Calculated properties

Task: estimate the r²SCAN result for orthorhombic HgMg2Se4Sn [Pmm2].
Answer: density of electronic states g(E) within roughly 0.2 eV on either side of the Fermi level 0.186 states/eV per atom, modulus of rigidity (Hill average) 29.07 GPa, Hill-averaged Young's modulus 75.16 GPa, ν (Hill average) 0.293, polycrystalline longitudinal sound velocity 4.021 km/s and transverse elastic wave velocity in the polycrystal 2.177 km/s

Q: What does r2SCAN+D3(BJ) give for triclinic C26H10N4 [P-1] (at 6 GPa)?
A: The mean atomic volume is 9 A^3/atom.
In experiments on C26H10N4 (P-1) at ambient pressure, the volume is 12.45 Å³/atom (100 K, diffraction).